First-principles data

* MgZn₃Si₄N₈ (space group P1): MACE-MPA-0 (machine-learned potential) V/N 10.7 A^3/atom
* Ga₆As₃PN₂ (space group P1): GGA-PBEsol V/N 17.7 A^3/atom
* titanium oxybromide (space group Pmmn): r2SCAN+D3(BJ) V/N 17.8 A^3/atom; vs experiment: volume 18.77 Å³/atom (diffraction)
* CsKNa2 (space group P4/mmm): GGA-PBE V/N 62.6 A^3/atom
* B₂Nb₂SO₇ (space group Cm): GGA-PBEsol V/N 10.0 A^3/atom
* ScIn3Al2N6 (space group Cm): r²SCAN V/N 13.6 A^3/atom
* BiSbSeTe₂ (space group C2/m): PBE+D3(BJ) V/N 30.6 A^3/atom
* Sn₃SiGe₄ (space group P4̄3m): GGA-PBE V/N 27.8 A^3/atom